Simulation summary

According to r²SCAN, In₂Cu₂SeS₃ (C2, #5) has a ΔEf of -0.6 eV/atom.
At the GGA-PBE level, eta-carbide Al₂NiTi₃C shows a ΔEf of -0.7 eV/atom.
At the MACE-MPA-0 (machine-learned potential) level, Y2HfTiO7 (Cm) shows a ΔEf of -3.5 eV/atom.
At the GGA-PBE level, In₂BiAu₆Pd (P3m1, #156) shows a ΔEf of -0.1 eV/atom.
According to PBE+U, Co₃As₄O₁₄ (P1̄, #2) has a ΔEf of -1.5 eV/atom.
According to SevenNet-l3i5 (machine-learned potential), HfTiO4 (P21/c) has a ΔEf of -3.3 eV/atom. In the lab, HfTiO4 (orthorhombic alpha-PbO2 type, disordered, Pbcn) shows a formation enthalpy of -2034 kJ/mol (powder, 298 K, oxide-melt solution calorimetry with tabulated oxide enthalpies).
At the GGA-PBE level, Zn₅Pt₃ (Pmm2, #25) shows a ΔEf of -0.4 eV/atom.
At the GGA-PBE level, FeNi (Pm3̄m, #221) shows a ΔEf of 0.1 eV/atom.
According to GGA-PBE, HfSi2N4 (P21/m) (remark: doubtful: it includes the strain energy of another functional's geometry) has a ΔEf of -1.2 eV/atom.
At the GGA-PBEsol level, SnMn (P2₁3, #198) shows a ΔEf of 0.1 eV/atom.
At the GGA-PBE level, ordered Ge₀.₇Si₀.₃ (R3m, #160) (remark: doubtful: it includes the strain energy of another functional's geometry) shows a ΔEf of 0.0 eV/atom.
According to GGA-PBEsol, CeSrO₃ (P3m1, #156) has a ΔEf of -3.2 eV/atom. Experiment gives CeSrO3 (Pnma) a formation enthalpy of -1687 kJ/mol (298.15 K, solution calorimetry in HCl + KI).